| Crystal | Symmetry | Case | Functional | Volume [A^3/atom] | experiment |
|---|---|---|---|---|---|
| CsLiO | P4/nmm, No. 129 | - | PBEsol | 17.9 | - |
| Y3PtGa3Si2 | P-62m | - | HSE06 | 19.2 | - |
| TiCoPtAl | I-4m2, No. 119 | - | r2SCAN | 13.6 | - |
| BaNb2O6 | C2/m, No. 12 | - | SevenNet-l3i5 (machine-learned potential) | 16.3 | BaNb2O6 (P21/c): volume = 13.86 Å³/atom (diffraction) |
| SnPt3Ge2 | P6/mmm, No. 191 | - | HSEsol | 18.3 | - |
| ScZn2 | P6/mmm, No. 191 | - | PBEsol | 16.7 | - |
| NaBiSeTe | R3m, No. 160 | - | LDA | 27.9 | - |
| SnSi5 | Imm2, No. 44 | -4.5% [001] uniaxial strain | r2SCAN | 21.8 | - |